DFT results

| Compound | Symmetry | System | expt. | Functional | Result |
|---|---|---|---|---|---|
| hexagonal Hf<sub>4</sub>SbC<sub>2</sub>As | P-6m2, no. 187 | - | - | MACE-MPA-0 (machine-learned potential) | lowest optical phonon frequency at Γ (imaginary shown as negative) 58.86 1/cm |
| tetragonal VTl<sub>2</sub>F<sub>4</sub> | I4/mmm, no. 139 | - | - | r2SCAN | lowest optical phonon frequency at Γ (imaginary shown as negative) 35.15 1/cm |
| tetragonal HfNi<sub>4</sub>Al<sub>3</sub> | P4/mmm, no. 123 | - | - | PET-OMat-S (machine-learned potential) | lowest optical phonon frequency at Γ (imaginary shown as negative) 99.40 1/cm |
| tetragonal MoRh<sub>2</sub>Zn | P4/mmm, no. 123 | - | - | HISS | lowest optical phonon frequency at Γ (imaginary shown as negative) 140.9 1/cm |
| trigonal Hf<sub>2</sub>SnPtS<sub>8</sub> | P3m1, no. 156 | - | - | rVV10 | lowest optical phonon frequency at Γ (imaginary shown as negative) 17.21 1/cm |
| hexagonal Ba<sub>3</sub>Sr<sub>3</sub>As<sub>4</sub>P<sub>2</sub> | P-62m, no. 189 | - | - | PBEsol | lowest optical phonon frequency at Γ (imaginary shown as negative) 71.33 1/cm |
| orthorhombic NaBiTi<sub>2</sub>O<sub>6</sub> | Imm2, no. 44 | constrained to the NaBiHf<sub>2</sub>O<sub>6</sub> lattice | Na0.5Bi0.5TiO3 (alloy, R3c): refractive index 2.346 (film, at 2066 nm, ellipsometry) | r2SCAN | lowest optical phonon frequency at Γ (imaginary shown as negative) -36.09 1/cm; mean clamped-ion dielectric constant 5.246; long-wavelength index of refraction (isotropic average) 2.290 |
| rhombohedral TiMo<sub>4</sub> | R-3m, no. 166 | constrained to the CrMo<sub>4</sub> lattice | - | PBEsol | lowest optical phonon frequency at Γ (imaginary shown as negative) 217.3 1/cm |
| rhombohedral MgTe | R-3m, no. 166 | -0.5% (0001) biaxial strain | - | r2SCAN+D3(BJ) | lowest optical phonon frequency at Γ (imaginary shown as negative) 64.36 1/cm |
| rhombohedral V<sub>2</sub>AlC | R3m, no. 160 | - | - | PET-OMAD-S (machine-learned potential) | lowest optical phonon frequency at Γ (imaginary shown as negative) 189.3 1/cm |
| trigonal PbGe<sub>8</sub>Si<sub>3</sub> | P3m1, no. 156 | [1-100], [11-20] shear strain component = +1.5% | - | GFN1-xTB (tight binding) | lowest optical phonon frequency at Γ (imaginary shown as negative) 19.90 1/cm |
| monoclinic InGa<sub>5</sub>Se<sub>5</sub>S | Cm, no. 8 | - | - | rVV10 | lowest optical phonon frequency at Γ (imaginary shown as negative) 50.39 1/cm |